{"formula": "Mo2S3Se", "case": "nanosheet, uniaxially strained by +1.5% along a shortest lattice vector", "xc": "HSE06@PBE", "calculated smallest direct gap [eV]": 2.071}
{"formula": "cubic perovskite BaRuO3", "case": "at 8 gigapascals", "xc": "DFT (r2SCAN)", "total magnetic moment per atom [μB/atom]": 0.42, "expt.": "BaRuO3 (3C cubic perovskite, Pm-3m) at ambient pressure: saturation moment per atom = 0.16 μB"}
{"formula": "CaGa2P2", "sg": "P63/mmc, hexagonal", "case": "(0001) biaxial strain, ε∥ = +2.4%, ε⊥ = 0", "xc": "CHGNet 0.3.0 (machine-learned potential)", "remark": "without LO-TO splitting", "maximum zone-center phonon frequency (no LO-TO splitting) [cm^-1]": 195}
{"formula": "zinc blende GaSb", "case": "+4.5% isotropic strain within the (001) plane", "xc": "DFT-PBEsol", "mean atomic volume [Å^3/atom]": 29.7}